Crystal & Symmetry & Case & Theory & Remark & Result & observed \\
\hline
GeSb$_{6}$S$_{10}$ & R-3m, no. 166 & -3% equibiaxial strain in (0001) & DFT-HSE06 & - & calculated VBM–CBM gap 0.81 eV & - \\
AuFeY$_{2}$ & P4/mmm, no. 123 & -0.75% equibiaxial strain in (001) & DFT-PBEsol & doubtful & magnetization M 0.08 μB/atom & - \\
Cu2B2S3Se & Pc & - & DFT-PBEsol & - & electron effective mass m* 0.43 m0 & - \\
Cd$_{3}$HgSe$_{2}$Te$_{2}$ & R3m, no. 160 & - & DFT (LDA) & doubtful: it includes the strain energy of another functional's geometry & formation enthalpy -0.32 eV atom⁻¹ & - \\
Hg$_{6}$TeS$_{5}$ & P31m, no. 157 & - & Stillinger-Weber (force field) & - & G$_{Hill}$ 22.07 GPa; Hill Young's modulus E$_{H}$ 59.32 GPa; elastic modulus C$_{11}$ 94.59 GPa; elastic modulus C$_{12}$ 50.28 GPa; elastic modulus C$_{13}$ 45.39 GPa; elastic modulus C$_{33}$ 98.98 GPa & - \\
C28H12F4N4O2S2 & P-1 & at 4 GPa & r2SCAN+D4 & - & cell volume per atom 9.3 Å³/atom & C28H12F4N4O2S2 (P-1) at ambient pressure: volume 11.58 Å³/atom (298 K, diffraction) \\
Ga$_{4}$Ti$_{2}$Er & I4/mmm, no. 139 & - & DFT-PBEsol & - & electronic DOS in a window of about ±0.2 eV centered on the Fermi energy 1.616 states/eV per atom; spin polarization near E$_{F}$ -50.20 %; maximum atom-resolved spin moment 2.548 μ_B & - \\
Ta4Ru2NiAl9 & P4mm & -4.5% biaxial strain in the (001) plane, other dimensions held & r2SCAN+SOC & - & calculated VBM–CBM gap 0.00 eV & - \\
BiYO$_{3}$ & P-3m1, no. 164 & - & DFT-r2SCAN & - & cell volume per atom 14.5 Å³/atom & - \\
Nb$_{2}$HfN & P4/nmm, no. 129 & - & DFT-r2SCAN & - & formation enthalpy -0.90 eV atom⁻¹ & - \\
Al$_{3}$Cu$_{3}$Pt & R3m, no. 160 & - & DFT-HSE06 & - & cell volume per atom 14.0 Å³/atom & - \\
CoPtGeSi & P4mm, no. 99 & same cell size and shape as PtTiGeSi & DFT-PBEsol & - & bulk modulus B$_{0}$ 99 GPa & - \\
MgCd$_{5}$Se$_{4}$Te$_{2}$ & P3m1, no. 156 & [11-20] axis strained by +1.6%, remaining dimensions unchanged & DFT-r2SCAN & - & ΔE vs. the undeformed cell 1.316 meV atom⁻¹; uniaxial stress (tension positive) 1.054 GPa & - \\
In$_{5}$As$_{4}$Sb & R-3m, no. 166 & - & PET-OMAD-S (machine-learned potential) & - & elastic modulus C$_{44}$ 36.78 GPa; polycrystalline Poisson's ratio ν (Hill average) 0.333; polycrystalline longitudinal sound velocity 3.637 km s⁻¹; transverse wave speed c$_{T}$ in a polycrystalline solid 1.821 km s⁻¹; Debye temperature derived from elastic moduli 212.2 K & - \\
AlH3 & R-3c & at 10 GPa & DFT-r2SCAN & - & directionally averaged hole effective mass (harmonic mean) 1.006 m0 & - \\
Nb6MnMg & Pm-3 & -0.8% uniaxial strain along [111] & DFT-PBEsol & doubtful & electronic DOS in a window of about ±0.2 eV centered on the Fermi energy 0.738 states/eV per atom & - \\
MgPb$_{4}$S$_{3}$Se$_{2}$ & I4mm, no. 107 & shear strain of +4.5% between the [100] and [001] directions & DFT-PBEsol & - & electron effective mass m* 0.26 m0 & - \\
SnAl$_{4}$GeTe$_{2}$ & I-4, no. 82 & [110] axis strained by +2.4%, remaining dimensions unchanged & DFT-HSE06 & - & mean nearest-neighbor separation 2.574 Å; minimum first-shell distance around Ge 2.481 Å; maximum first-shell bond length around germanium 2.495 Å & - \\
C$_{2}$H$_{4}$P$_{4}$ & Cc, no. 9 & - & B3LYP & - & calculated minimum vertical band gap 2.447 eV & - \\
Pb$_{2}$SiO$_{4}$ & Pnma, no. 62 & at 5 GPa & mTASK & - & calculated VBM–CBM gap 4.65 eV & - \\
AlHf$_{2}$O & P6$_{3}$/mmc, no. 194 & - & DFT-r2SCAN & - & bulk modulus B$_{0}$ 161 GPa & - \\
InAcOSe$_{2}$ & P4/nmm, no. 129 & - & DFT-PBEsol & - & formation enthalpy -1.80 eV atom⁻¹ & - \\
Al$_{4}$ZnAs$_{4}$S & R3m, no. 160 & - & DFT-HSE06 & - & cell volume per atom 22.3 Å³/atom & - \\
CoIr$_{2}$Nb & P4/mmm, no. 123 & - & DFT-r2SCAN & - & bulk modulus B$_{0}$ 308 GPa & - \\
C$_{4}$H$_{10}$Se & P2$_{1}$, no. 4 & at 1 GPa & rVV10 & - & directionally averaged hole effective mass (harmonic mean) 4.428 m0 & - \\
Ca$_{4}$AsS$_{2}$Cl & I4/mmm, no. 139 & - & DFT (LDA) & - & calculated minimum vertical band gap 1.279 eV & - \\
GaCe & Pm-3m, no. 221 & - & PBEsol+D3(BJ) & - & cell volume per atom 21.8 Å³/atom & - \\
HfN & P6$_{3}$/mmc, no. 194 & [0001] axis strained uniaxially by -0.75% & HISS & - & calculated VBM–CBM gap 0.00 eV & unstrained HfN (Fm-3m): band gap 0 eV (a metal, no gap) \\
C20H28F2O4 & P21/c & - & rVV10 & doubtful & cell volume per atom 8.3 Å³/atom & - \\
wurtzite MgSe & P63mc & -2.25% uniaxial strain along [11-20] & DFT-HSE06 & - & cell volume per atom 26.1 Å³/atom & - \\
Y$_{2}$S$_{2}$Te & I4/mmm, no. 139 & same cell size and shape as Bi$_{2}$S$_{2}$Te & DFT-r2SCAN & - & median ħω of optical transitions 4.134 eV & - \\
Hg3TeSe2 & Cmc21 & -3% uniaxial strain along [001] & Stillinger-Weber (force field) & - & ΔE vs. the undeformed cell 4.510 meV atom⁻¹; uniaxial stress (tension positive) -1.566 GPa & - \\